Simulation summary

r2SCAN+D3(BJ) run on N [P63/mmc], +4.5% uniaxial strain along [11-20] finished: theoretical direct band gap = 7.414 eV [experiment: N2 (Pa-3): optical gap = 8.5 eV (film, 6 K, VUV absorption)]
rev-vdW-DF2 run on Y2HfZrN2O4 [C2] finished: theoretical direct band gap = 2.901 eV